Simulation summary

L12 Pt3Ag | PW91 | volume: 16 Å³/atom; vs observed: volume 14.83 Å³/atom (diffraction)
GaAl5N3P3 (Cm), +1% biaxial strain in the (001) plane | GGA-PBEsol | mean electron mass: 0.24 m_e
MoMn (Cmmm), -1% uniaxial deformation along [100] | LDA | density of states within about 0.2 eV of the Fermi level: 1.099 states/eV per atom | mean Fermi velocity: 4.025 10⁵ m/s | spin polarisation near the Fermi level: 40.33 % | largest spin moment on one atom: 1.345 μB
rocksalt VO | LDA (remark: not the ground state; doubtful) | density of states within about 0.2 eV of the Fermi level: 1.098 states/eV per atom | mean Fermi velocity: 4.677 10⁵ m/s
PbSnO3 (P4mm) | r²SCAN | calculated smallest direct gap: 2.648 eV; vs observed: PbSnO3 (Fd-3m): band gap 2.8 eV (powder, UV-vis diffuse reflectance)
B2 MgSc (Pm-3m), +1% uniaxial strain along [110] | PET-MAD-S 1.6 (machine-learned potential) | energy relative to the unstrained cell: 0.589 meV/atom | uniaxial stress, positive in tension: 0.808 GPa
MgTe (F-43m) | GW (G0W0@PBE) | calculated smallest direct gap: 3.852 eV; vs observed: band gap 3.6 eV
6H-SiC (P63mc), -0.8% biaxial strain in the (0001) plane | GFN1-xTB (tight binding) | mean electron mass: 0.61 m_e; vs observed: unstrained SiC (6H, P63mc): electron mass 0.61 m_e
ordered GaP0.8As0.2 (R3m) | GGA-PBE | energy of formation: -0.4 eV/atom
Mo2ZrN3 (P-3m1) | LDA | calculated band gap: 0.0 eV
Li (Im-3m), input structure in space group I-43d | PET-MAD-S 1.6 (machine-learned potential) | volume: 21 Å³/atom; vs observed: volume 21.63 Å³/atom (293 K, diffraction)
TaVO5 (P2/m), lattice fixed to that of TaNbO5 | MS2 (remark: doubtful: the gap is so narrow that the bands may be inverted) | hole mass (harmonic mean over directions): 1.763 m_e
NbWMoS6 (Cm), +2% biaxial strain in the (100) plane | PBE+D3(BJ) | volume: 18 Å³/atom
WAsI (P-6m2), lattice fixed to that of WPI | LDA | density of states within about 0.2 eV of the Fermi level: 0.633 states/eV per atom
ordered ZnS0.875Se0.125 (P3m1), at 20 GPa | GGA-PBEsol | change in volume: -16.14 %
ZrSiC2 (P3m1) | LAK (remark: doubtful) | mean electron mass: 1.23 m_e
HfN (Fm-3m), lattice fixed to that of TiN | PET-OMat-S (machine-learned potential) | longitudinal speed of sound in a polycrystal: 7.229 km/s | transverse speed of sound in a polycrystal: 3.416 km/s | elastic Debye temperature: 538.0 K; vs observed: unstrained HfN (B1, Fm-3m): Debye temperature 421 K (calorimetric, computed per mole of metal atoms, not per mole of all atoms, low-temperature specific heat)
SrAu2As2 (P4/nmm) | GGA-PBEsol | energy of formation: -0.5 eV/atom
PbCd2SSe2 (P-3m1) | GGA-PBE | volume: 25 Å³/atom
ReSTe (P-6m2) | LDA | density of states within about 0.2 eV of the Fermi level: 0.873 states/eV per atom
Pb2LaNbO6 (Pmm2), -3% uniaxial deformation along [001] | r²SCAN | mean electron mass: 0.41 m_e
InGa3AlSb5 (R3m), (0001) in-plane biaxial strain of -1% | revTPSS | calculated band gap: 0.0 eV
zincblende ZnS (F-43m) | MACE-MPA-0 (machine-learned potential) | energy relative to the R3m structure: -3.02 meV/atom
ordered Mg0.5Zn0.5S (P-4m2) | MACE-MPA-0 (machine-learned potential) | volume: 22 Å³/atom